Comparing methods with experiment: volume

LaZn2Al2 (I4/mmm)
- calculated, PBEsol: 19.29 Å³/atom
- calculated, HSE06: 20.05 Å³/atom
- calculated, r2SCAN: 19.75 Å³/atom
- calculated, r2SCAN+rVV10: 19.56 Å³/atom
- calculated, r2SCAN-L: 19.62 Å³/atom
- calculated, PET-OMat-S (machine-learned potential): 20.1 Å³/atom
- calculated, PBE: 20.06 Å³/atom
- calculated, LDA: 18.77 Å³/atom
- lab: 20.29 Å³/atom (diffraction)

Rb2TiSi6O15 (Cc)
- calculated, r2SCAN: 14.26 Å³/atom
- lab: 14.15 Å³/atom (diffraction)

C4H2CuN2O2 (C2/c)
- calculated, r2SCAN+rVV10: 10.47 Å³/atom
- lab: 10.93 Å³/atom (293 K, diffraction)

K3BiO4 (P-1)
- calculated, PBE: 19.94 Å³/atom
- calculated, PBEsol: 18.85 Å³/atom
- calculated, PET-OMat-S (machine-learned potential): 20.02 Å³/atom
- calculated, r2SCAN+rVV10: 18.47 Å³/atom
- calculated, r2SCAN: 18.94 Å³/atom
- lab: 18.71 Å³/atom (diffraction)

scheelite-type NH4ReO4 (I41/a)
- calculated, r2SCAN+rVV10: 10.81 Å³/atom
- lab: 11.18 Å³/atom (140 K, diffraction)
- lab: 11.21 Å³/atom (120 K, diffraction)
- lab: 11.16 Å³/atom (20 K, diffraction)

C5H4BrNO3 (Pna21)
- calculated, r2SCAN+rVV10: 11.07 Å³/atom
- lab: 12.06 Å³/atom (295 K, diffraction)

Mg3Fe2Si3O12 (Ia-3d)
- calculated, r2SCAN+U: 9.93 Å³/atom
- lab: 9.98 Å³/atom (diffraction)
- lab: 9.45 Å³/atom (diffraction)

C6H16AuBF4N4 (C2/c)
- calculated, r2SCAN+rVV10: 8.74 Å³/atom
- lab: 9.34 Å³/atom (90 K, diffraction)